Computed values

rhombohedral double perovskite Ba₂BiO₆Ta / DFT (PBEsol) / calculated direct band gap 2.479 eV; vs observed: Ba2BiO6Ta (R-3): band gap = 3.2 eV (film, 40 nm, optical absorption)
2H-AlP / HSE06@PBE / calculated direct band gap 3.152 eV; vs observed: AlP (F-43m): smallest direct gap = 3.6 eV (298 K, at zone centre)
AlNbO₄ (space group Cmmm, no. 65), +2% biaxial strain in the (001) plane / HSE06@PBE / calculated direct band gap 3.318 eV
wurtzite BeSe / HSE06 hybrid DFT / calculated direct band gap 5.056 eV; vs observed: BeSe (zincblende, F-43m): smallest direct gap = 5.5 eV (direct gap at zone centre)
Cs₂S₃ (space group Cmc2₁, no. 36), +5.4% shear strain between [010] and [001] / HSE06@PBE / calculated direct band gap 2.445 eV
trigonal LiNbO₃, -1% uniaxial strain along [11-20] / DFT (PBEsol) / calculated direct band gap 3.459 eV; vs observed: unstrained LiNbO3 (R3c): smallest direct gap = 3.8 eV (single crystal, optical absorption)
Ge₅Si₁₁ (space group Pm, no. 6), +0.5% biaxial strain in the (001) plane / PBE0@PBE / calculated direct band gap 1.774 eV
CdO₄Zn₃ (space group P3m1, no. 156) / HSE06@PBE / calculated direct band gap 1.649 eV; vs observed: CdO4Zn3 (alloy, P63mc): band gap = 2.46 eV (film, near-band-edge luminescence)
O₄TiZr (space group Pmn2₁, no. 31), +4.5% shear strain between [100] and [010] / HSE06+D3(BJ) / calculated direct band gap 5.050 eV; vs observed: unstrained O4TiZr (alloy, Pbcn): band gap = 3.65 eV (diffuse reflectance at room temperature)
rock-salt AgCl, +3% uniaxial strain along [001], other dimensions held / r2SCAN meta-GGA / calculated direct band gap 3.477 eV; vs observed: unstrained AgCl (Fm-3m): smallest direct gap = 5.15 eV (single crystal, direct transition at zone centre)
Na2Hf2O5 (space group P4/mmm) / PBE0@PBE / calculated direct band gap 4.960 eV
zinc-blende CdS (space group F-43m), -2% uniaxial strain along [001] / HSE06@PBE / calculated direct band gap 1.977 eV; vs observed: unstrained CdS (sphalerite, F-43m): band gap = 2.42 eV (298 K)